Simulation summary

At the DFT (PBEsol) level, SnMgGe2N4 [Cm] shows an enthalpy of formation of -0.20 eV/atom. According to DFT-LDA, ε-gallium selenide has an enthalpy of formation of -0.55 eV/atom. In experiments on it, the formation enthalpy is -159 kJ/mol (298 K). At the r2SCAN meta-GGA level, α′-V₂NaO₅ (initialized as orthorhombic Pmn2_1) shows an enthalpy of formation of -2.59 eV/atom. According to BLYP, diiron silicide [P6₃/mmc] (remark: doubtful: it includes the strain energy of another functional's geometry) has an enthalpy of formation of -0.04 eV/atom. As measured, Fe2Si (phase not stated) has a formation enthalpy of -77.9 kJ/mol.